Simulation summary

Within r2SCAN+D4, L12 LiAl3 is found to have a second-order elastic constant C33 of 150 GPa, a second-order elastic constant C44 of 47.3 GPa and a second-order elastic constant C66 of 47.3 GPa.
Within optB86b-vdW, EuZn2P2 (space group P-3m1) is found to have a formation energy of -0.77 eV atom⁻¹.
the cesium gadolinium zinc telluride CsGdZnTe3 (space group Cmcm, orthorhombic) was studied in optB88-vdW, where its formation energy equals -1.17 eV atom⁻¹.
Pb3(B3O7)(NO3) (space group Pnma) (on the r2SCAN structure) was studied in PBEsol-1/2, where its calculated smallest direct band-gap energy Eg,dir equals 4.16 eV.
Co3S4 (space group Fd-3m) was studied in DFT (LDA), where its magnetic moment per atom equals 0.00 μB/atom.
In experiments on SeO2 (P42/mbc), the volume is 14.58 Å³/atom (139 K, diffraction). Within HSE06+D3, downeyite (SeO2) is found to have an atomic volume of 14.4 Å^3/atom.
Experimentally, Be4B (P4/nmm) has a = 3.369, c = 7.05 Å (diffraction). the beryllium boride Be4B (space group P4/nmm, tetragonal) was studied in vdW-DF2, where its lattice constant a equals 3.346 Å and its c equals 6.971 Å.
Within revPBE, polydymite (Ni3S4) is found to have a spin moment per Ni atom of 0.00 μB.
In experiments on Zr2Co (I4/mcm), a = 6.363, c = 5.469 Å (CuAl2 type, single crystal, single-crystal X-ray diffraction). Zr2Co intermetallic (space group I4/mcm, tetragonal) was studied in DFT-HSE06, where its lattice constant a equals 6.346 Å and its c equals 5.755 Å.
As measured, ZrSiS (P4/nmm) has a highest zone-centre phonon of 347 cm⁻¹ (tetragonal PbFCl-type, single crystal, 300 K, Raman spectroscopy). Within revTPSS, ZrSiS (space group P4/nmm, tetragonal) (remark: without LO-TO splitting) is found to have a maximum zone-center phonon frequency (no LO-TO splitting) of 355 cm^-1.
In the lab, NaNbO3 (Pbcm) shows a volume of 11.92 Å³/atom (diffraction). Within revPBE+D3, P-phase NaNbO3 is found to have an atomic volume of 11.9 Å^3/atom.
Within r2SCAN+D4, the barium thorium selenide Ba3ThSe7 (space group Imm2, orthorhombic) is found to have an atomic volume of 31.8 Å^3/atom.
In experiments on KNbO3 (orthorhombic perovskite, Amm2), the formation enthalpy is -1336 kJ/mol (powder, 298 K, oxide melt solution calorimetry with thermochemical cycle). the potassium niobium oxide KNbO3 (space group Pm-3m, cubic) was studied in MS2, where its formation energy equals -2.59 eV atom⁻¹.
Measurements on K3SbS4 (Cmc21) find a volume of 29.12 Å³/atom (diffraction). K3SbS4 (space group Cmc21) was studied in DFT-HSE06, where its atomic volume equals 30.2 Å^3/atom.
Within r2SCANh, Ba2B10O17 (space group P-1, triclinic) (geometry optimized with r2SCAN) is found to have a calculated band-gap energy of 7.36 eV.
When CuSO4·5H2O (P-1) is measured, the formation enthalpy is -2279.7 kJ/mol for CuSO4(H2O)5. chalcanthite (CuSO4·5H2O) was studied in DFT-PBE, where its formation energy equals -1.04 eV atom⁻¹.